DFT results

Calculations on LiSrVF6 (P-31c) with HSE06 yield a calculated band gap of 3.72 eV.
With HSE06, we obtain for Br6 Cs2 Rb1 Sc1 (Pmmn) a calculated band gap of 4.72 eV.
Calculations on Ag1 Cl5 Rb6 (C2/m) with HSE06 yield a calculated band gap of 3.32 eV.
Calculations on C₁₀H₁₀Cl₂HgN₆O₂ (P1̄) with HSE06 yield a calculated band gap of 3.51 eV.
Calculations on Cu1 O6 Ru1 Sr2 (I4/m) with r²SCAN yield a calculated band gap of 0.00 eV.
With r²SCAN+U, we obtain for B1 Cu2 H2 Li1 O10 P2 (C2/c) a calculated band gap of 2.48 eV.
With HSE06, we obtain for Ge1 K2 O12 Te3 (R3̄m) a calculated band gap of 2.69 eV.
Calculations on H4 S1 Tm2 (R3̄m) with HSE06 (remark: 4f levels left out) yield a calculated band gap of 1.79 eV.
Calculations on CsSmGeSe4 (P212121) with HSE06 (remark: 4f levels left out) yield a calculated band gap of 2.57 eV. In experiments on it, the band gap is 2.2 eV.
Calculations on Fr2CaBr4 (I4/mmm) with HSE06 yield a calculated band gap of 5.33 eV.
With r²SCAN+rVV10, we obtain for Mn1 Rb6 Se4 (P6₃mc) a calculated band gap of 1.59 eV.
With HSE06, we obtain for Sr4Fe3MoO12 (Im-3m) a calculated band gap of 1.32 eV.
With HSE06, we obtain for Ba1 Bi2 Pt2 (I4/mmm) a calculated band gap of 0.00 eV.
With r²SCAN, we obtain for SrNbO3 (I4/mcm) a calculated band gap of 0.00 eV.
Calculations on Pd5Cu2Bi (I4/mmm) with r²SCAN yield a calculated band gap of 0.00 eV.
With r²SCAN, we obtain for La1 Si1 Y1 (P4/nmm) a calculated band gap of 0.00 eV.
Calculations on Hf1 Sc3 Zr4 (Pmm2) with r²SCAN yield a calculated band gap of 0.00 eV.
Calculations on Mg1 Na2 Se4 Zn2 (C2/m) with HSE06 yield a calculated band gap of 2.42 eV.
With r²SCAN+rVV10, we obtain for SrPdSb (P-6m2) a calculated band gap of 0.00 eV.
With HSE06, we obtain for Ac2SnCl2 (P-3m1) a calculated band gap of 0.90 eV.
Calculations on Cr1 O6 Pu1 Tl1 (P3̄1c) with HSE06 yield a calculated band gap of 1.73 eV.
Calculations on Br8 Co2 Pb1 Tl1 (R3̄) with r²SCAN+U+rVV10 yield a calculated band gap of 0.00 eV.
Calculations on Ba2 Ca1 O6 Sb1 (R3̄) with r²SCAN yield a calculated band gap of 0.00 eV.
Calculations on As4 Fe3 H2 K1 O16 (C2/c) with HSE06 yield a calculated band gap of 3.92 eV.